DFT results

1. Hf3VSSe7, ultrathin sheet, in the Hf3ZrSSe7 lattice: PBEsol magnetic moment 0.1 Bohr magnetons per atom
2. YLi2B2C (space group I4/mmm, #139): PBEsol bulk modulus B 82 GPa
3. B2 CoFe, +2% (001) biaxial strain: PBE density ρ 8.151 g cm⁻³, avg. NN distance rNN 2.477 Å, shortest Fe nearest-neighbour distance 2.477 Å, maximum distance from Fe to its first-shell neighbors 2.477 Å, out-of-plane strain normal to (001) -2.029 %; vs measured: unstrained CoFe (wairauite, Pm-3m): density = 8.2 g/cm³
4. diamond-cubic germanium (space group Fd-3m, #227): LDA (remark: without LO-TO splitting) highest optical phonon frequency at Γ 294 cm^-1; vs measured: highest zone-centre phonon = 300.5 cm⁻¹ (diamond cubic, 300 K, micro-Raman spectroscopy)
5. AgLiTaNbO6 (space group R3, #146): LDA (remark: doubtful: it includes the strain energy of another functional's geometry) E_form -2.5 eV atom⁻¹
6. PtNi3Ge2Si2 (space group Pm, #6): PBEsol average Pt-site bond length (10 nearest neighbors) 2.609 Å
7. V3AlC2 (space group P63/mmc): r²SCAN E_form -0.6 eV atom⁻¹
8. Pt-Cu compound PtCu2 (space group Fm-3m, #225): r²SCAN calculated bandgap energy 0.0 eV
9. wurtzite gallium arsenide: PET-MAD-S 1.6 (machine-learned potential) elastic stiffness c44 33.18 GPa, VRH Poisson's ratio 0.238, Vickers hardness (empirical model) 6.085 GPa, polycrystalline longitudinal elastic wave velocity vl 4.723 km/s, polycrystalline transverse sound velocity 2.768 km/s, ΘD (elastic) 322.1 K; vs measured: GaAs (F-43m): Poisson's ratio = 0.244 (isotropic average of measured elastic constants), Knoop hardness = 7.35 GPa (Knoop microindentation), transverse speed of sound = 3.35 km/s (single crystal, 300 K, piezoelectrically active shear mode); GaAs (cubic, F-43m): longitudinal speed of sound = 5.2 km/s; GaAs (zincblende, F-43m): Debye temperature = 355 K
10. kochkarite (PbBi4Te7), pressure: 4 GPa: rev-vdW-DF2 calculated bandgap energy 0.3 eV; vs measured: PbBi4Te7 (P-3m1) at ambient pressure: band gap = 0.2 eV
11. Ba2ZrTiO6 (space group Fm-3m), at 2.5 GPa: r²SCAN me* 0.65 m_e
12. collapsed tetragonal Ca122 (space group I4/mmm, #139): WC electronic density of states near the Fermi level (within about 0.2 eV) 0.520 states/eV per atom
13. AuLi2Cl3 (gold lithium chloride) (space group Cmcm, #63): PBEsol me* 0.59 m_e
14. AlIn2Ga3N6 (aluminum indium gallium nitride) (space group Cm, #8), +0.5% [100] uniaxial strain: PBE a-axis length 5.782 Å, b-axis length 9.953 Å, length of lattice vector c 5.401 Å, density ρ 5.875 g cm⁻³, avg. NN distance rNN 1.969 Å, shortest Ga nearest-neighbour distance 1.931 Å
15. Pb3Ti2SnO9 (lead titanium tin oxide) (space group P4/mmm, #123), pressure: 3 GPa: r²SCAN cell volume per atom 12 Å³ per atom
16. YLu2ScO6 (space group R3): HSE06 calculated bandgap energy 5.9 eV
17. zirconium disulfide (ZrS2), ultrathin sheet, uniaxial strain of +1% parallel to the shortest primitive vector: HSE06 calculated bandgap energy 2.1 eV
18. MoSnS4 (molybdenum tin sulfide) (space group Cmmm, #65), pressure: 1 GPa: PBE electronic density of states near the Fermi level (within about 0.2 eV) 0.574 states/eV per atom
19. InGaSb2 (indium gallium antimonide) (space group P3m1, #156): PBEsol (remark: without LO-TO splitting) highest optical phonon frequency at Γ 205 cm^-1
20. Cd2SnZnO4 (cadmium tin zinc oxide) (space group Pmm2, #25), -1% [001] uniaxial strain: PBE+D3 calculated bandgap energy 0.9 eV
21. GeC2O6 (space group C222, #21): SevenNet-0 (machine-learned potential) lowest zone-centre optic mode frequency (negative when imaginary) -223.7 cm^-1
22. PtPdIr2Si4 (space group Pm): MACE-MPA-0 (machine-learned potential) cell volume per atom 15 Å³ per atom
23. Zr3TiS8 (space group P-43m): PBEsol calculated minimum vertical band gap 0.584 eV
24. Ru-Ga compound RuGa (space group Pnma, #62), in the AuGa lattice: r²SCAN avg. NN distance rNN 2.616 Å, average Ru-site bond length (10 nearest neighbors) 2.824 Å